DFT results

crystal	symmetry	system	method	result	experiment
Rh-Pt compound RhPt₂	P3̄m1, #164	-	DFT (PBE)	unit cell dimension a 2.777 Å; lattice constant c 6.787 Å; ρ 18.06 g/cc; mean NN distance 2.744 Å; shortest Rh–neighbor distance in the first coordination shell 2.744 Å; longest Rh bond length in the first coordination shell 2.777 Å	-
CuSnO2	P4mm	-0.5% biaxial strain in the (001) plane	optB88-vdW	mean carrier speed at the Fermi energy 4.608 10⁵ m/s	-
La2GeI2	R-3m	-	MACE-MPA-0+D3(BJ) (machine-learned potential)	bulk modulus B0 26 GPa	-
VMoH (vanadium molybdenum hydride)	Cm, #8	fixed TiMoH cell	DFT (PBEsol)	mean NN distance 1.886 Å; mean radius of the first coordination shell around the vanadium site 1.863 Å	-
LiAuReCl₆ (lithium gold rhenium chloride)	R3, #146	-	rev-vdW-DF2	ΔHf -0.84 eV per atom	-
MoWS₂Se₂	P3m1, #156	(0001)-plane biaxial strain: +1%, cell clamped out of plane	HSE06@PBE	calculated lowest direct band-gap energy E_dir 2.014 eV	MoWS2Se2 (alloy, P63/mmc): optical gap 1.74 eV (nanostructure, UV-Vis absorbance)
LaLuAl2O6	R32	+1% biaxial strain in the (0001) plane	DFT (PBE)	mh* (harmonic average over directions) 0.928 m₀; strain energy per atom 2.757 meV/atom; average in-plane normal stress (+ tensile, − compressive) 4.399 GPa	-
SnGe4Te5	I4/mmm	-	HSE06 hybrid DFT	calculated bandgap energy 0.32 eV	-